Simulation summary

We ran HISS on Cd4HgSTe4 (R3m) and found that its calculated smallest valence-to-conduction band gap at the same k-point is 1.026 eV and its directionally averaged hole effective mass (harmonic mean) is 0.227 m_0.
We ran r²SCAN+D3(BJ)-ATM on the (110) surface of zircon-type ScVO4 (I41/amd) (12.0 Å film) and found that its calculated smallest valence-to-conduction band gap at the same k-point is 2.950 eV. When bulk ScVO4 (I41/amd) is measured, the optical gap is 3.49 eV (77 K, lowest band of the luminescence excitation spectrum).